First-principles data

Q: What does GGA-PBEsol give for zinc-blende BP (space group F-43m, No. 216)?
A: The theoretical energy gap is 1.12 eV.
Experimentally, BP (F-43m) has a band gap of 2.0 eV (adamantine, 300 K).

Task: estimate the r²SCAN result for cubic AuLi2Ge (space group F-43m, No. 216) (at 1.5 GPa).
Answer: theoretical energy gap 0.00 eV

Q: What does HSE06 give for rhombohedral ZrGe2N4 (space group R3m, No. 160) (uniaxially strained by +3% along [0001], zero transverse strain)?
A: The theoretical energy gap is 1.77 eV.

Q: What does r²SCAN give for trigonal Ga3PAsSb (space group P3m1, No. 156) (remark: doubtful: so small a gap may close between the k-points)?
A: The theoretical energy gap is 0.07 eV.

Q: What does GGA-PBE give for CoNi3Si8 (space group Cmmm) (+3% uniaxial strain along [001], other dimensions held)?
A: The theoretical energy gap is 0.00 eV.

Q: What does HSE06 give for monoclinic ordered Si0.25Ge0.75O2 (space group C2, No. 5) (under uniaxial strain of +1% in the [010] direction)?
A: The theoretical energy gap is 5.79 eV.

Task: estimate the HSEsol result for tetragonal SnZnCu2Se4 (space group I-42m, No. 121) ((100)-plane biaxial strain: +1.5%, cell clamped out of plane).
Answer: theoretical energy gap 0.32 eV
In the lab, unstrained SnZnCu2Se4 (I-4) shows a band gap of 1.0 eV.

Q: What does HSE06@PBE give for orthorhombic ZnCd2S3 (space group Imm2, No. 44)?
A: The theoretical energy gap is 2.32 eV.

Q: What does HSE06@PBE give for orthorhombic HfSn3O8 (space group Pmmm, No. 47)?
A: The theoretical energy gap is 3.39 eV.

Q: What does AM05 give for orthorhombic Al2YScO6 (space group Imm2, No. 44)?
A: The theoretical energy gap is 3.79 eV.

Task: estimate the r²SCAN result for GaAl2InO6 (space group R3) (+2.25% shear strain between [1-100] and [0001]).
Answer: theoretical energy gap 3.94 eV

Q: What does rVV10 give for trigonal Ge2Y2Te5 (space group P-3m1, No. 164)?
A: The theoretical energy gap is 0.91 eV.

Q: What does HSE06@PBE give for monoclinic ordered Mg0.25Cd0.25Zn0.5O (space group Pm, No. 6) (+0.8% isotropic strain within the (001) plane)?
A: The theoretical energy gap is 2.24 eV.

Q: What does B3LYP give for brannerite-type V2ZnO6 (space group C2/m, No. 12)?
A: The theoretical energy gap is 3.92 eV.
Experiment gives it a band gap of 2.09 eV (powder, diffuse reflectance).

Q: What does GGA-PBE give for tetragonal Ga4Pd4ZrSr (space group P4mm, No. 99) (-4.5% isotropic strain within the (001) plane)?
A: The theoretical energy gap is 0.00 eV.

Q: What does HSE06@PBE give for orthorhombic Al2GaP2Sb (space group Imm2, No. 44)?
A: The theoretical energy gap is 1.47 eV.